First-principles data

## TaCoAl2 (Fmmm), -1.6% [010] uniaxial strain
PET-OMat-S (machine-learned potential) results
mean atomic volume: 15 Å³ per atom

## tetragonal Sr2MgWO6
r2SCAN results
mean atomic volume: 12 Å³ per atom

## BiSbTe3, sheet, -0.75% uniaxial strain in its plane, at right angles to a shortest lattice vector
LDA results
conduction band minimum below the vacuum level: 3.8 eV

## TaSiC2 (P3m1)
WC results
remark: doubtful: it includes the strain energy of another functional's geometry
enthalpy of formation: 0.1 eV per atom

## Cu2GaAlO4 (P-3m1)
PW91 results
remark: doubtful: it includes the strain energy of another functional's geometry
enthalpy of formation: -1.7 eV per atom

## Y2ScInN4 (I4/mmm), ε_biax = -1% in the (110) plane
revPBE results
calculated energy band gap: 0.6 eV

## ordered NbS0.5Se1.5 (P-6m2), ε_biax = +0.5% in the (0001) plane
GFN1-xTB (tight binding) results
mean atomic volume: 17 Å³ per atom

## wurtzite GaN (P63mc)
HSE06 results
calculated direct gap Eg,dir: 2.982 eV
measured: band gap = 3.5 eV (wurtzite, 300 K)

## rock salt AlP
MACE-MPA-0 (machine-learned potential) results
B0: 96 GPa
measured: AlP (F-43m): bulk modulus = 95 GPa

## B2AsSb (P3m1), ε_biax = -1.6% in the (0001) plane
PW91 results
mean atomic volume: 16 Å³ per atom

## CrFe2 (Fmmm), ε_biax = +0.5% in the (001) plane
PBEsol results
distance from chromium to the furthest atom in its first coordination sphere: 2.423 Å
strain perpendicular to the (001) plane: -0.392 %

## SiO2 (Fd-3m), -2.4% [111] uniaxial strain
non-SCC DFTB (tight binding) results
lowest zone-center optical phonon frequency (negative if imaginary): -133.1 cm⁻¹

## AuI (P42/ncm), ε_biax = +1.5% in the (001) plane
PBE+D3(BJ) results
mean atomic volume: 32 Å³ per atom
measured: unstrained AuI (P42/ncm): volume = 32.48 Å³/atom (diffraction)

## In4AlP2Sb3 (R3m)
r2SCAN results
remark: doubtful
average DOS within approximately ±0.2 eV of the Fermi level: 0.020 states/eV per atom

## Al4PAs3 (Cm), -2.25% biaxial strain in the (001) plane
GFN1-xTB (tight binding) results
total energy per atom referenced to zero strain: 7.780 meV per atom
average in-plane normal stress (+ tensile, − compressive): -2.646 GPa

## V2S5 (Cmmm), P = 1 GPa
LDA results
average DOS within approximately ±0.2 eV of the Fermi level: 0.728 states/eV per atom
highest spin magnetic moment among all atomic sites: 0.000 μB

## Sc6InAlN8 (Pmmm), uniaxial ε_[100] = +1.5%, ε⊥ = 0
PBE results
average nearest-neighbor distance: 2.198 Å
shortest Al–X distance (X in the first shell): 2.173 Å
distance from aluminum to the furthest atom in its first coordination sphere: 2.200 Å

## ordered Sn0.5Ge0.5Te, 2D sheet, in-plane εxx = εyy = +1%
PBEsol results
calculated direct gap Eg,dir: 0.800 eV

## MnNiZn2Te4 (Pmm2)
TASK results
highest spin magnetic moment among all atomic sites: 4.442 μB

## AlB2-type TiB2 (P6/mmm), ε_biax = -2% in the (11-20) plane
r2SCAN results
lowest zone-center optical phonon frequency (negative if imaginary): 531.7 cm⁻¹

## cubic K2SnBr6 (Fm-3m)
r2SCAN results
remark: doubtful
hole conductivity effective mass (directional harmonic mean): 1.124 m₀

## Zr5AgSb3 (P63/mcm)
PBE results
mean atomic volume: 22 Å³ per atom

## LaLuO3 (R-3c), P = 12 GPa
HSE06@PBE results
calculated energy band gap: 6.4 eV
measured: LaLuO3 (Pnma): optical gap = 5.6 eV (at an unstated temperature, on a single crystal)

## HfTe (P-6m2)
PBEsol results
remark: without LO-TO splitting
ω_max(Γ): 187 cm⁻¹

## K4ZnP2 (R-3m), ε_biax = +0.5% in the (0001) plane
PBEsol results
mean atomic volume: 34 Å³ per atom
measured: unstrained K4ZnP2 (R-3m): volume = 34.53 Å³/atom (diffraction)

## Cu3NbSe3S (R3m)
r2SCAN results
hole conductivity effective mass (directional harmonic mean): 0.639 m₀

## PtCu (P-6m2)
SCAN results
average DOS within approximately ±0.2 eV of the Fermi level: 0.374 states/eV per atom
mean Fermi velocity ⟨vF⟩: 8.052 10⁵ m/s

## Au2SrSnO4 (P-3m1)
WC results
mean atomic volume: 17 Å³ per atom

## Ru2PtNi (P4mm), ε_biax = -2.4% in the (001) plane
PBE results
a-axis lattice constant: 2.632 Å
lattice constant c: 7.648 Å
calculated density: 14.29 g/cm3
average nearest-neighbor distance: 2.617 Å
shortest Ni–X distance (X in the first shell): 2.605 Å
distance from nickel to the furthest atom in its first coordination sphere: 2.677 Å

## LiCu2 (P6/mmm)
PBE+D3(BJ) results
lowest zone-center optical phonon frequency (negative if imaginary): 66.45 cm⁻¹

## Ba2BiTaO6 (I4/m)
LDA results
conduction-band effective mass: 0.53 m₀

## KLiMn3O6 (C2), P = 12 GPa
LDA results
magnetic moment per atom: 0.3 μ_B/atom